Benchmark for MnCoSi (Pnma)

Volume. Calculations give 11.94 Å³/atom with PET-OMat-S (machine-learned potential), 10.85 Å³/atom with LDA, 11.42 Å³/atom with PBEsol, 12 Å³/atom with r²SCAN and 11.96 Å³/atom with MACE-MPA-0 (machine-learned potential). Experiment gives 12.27 Å³/atom (diffraction) and 12.34 Å³/atom (diffraction).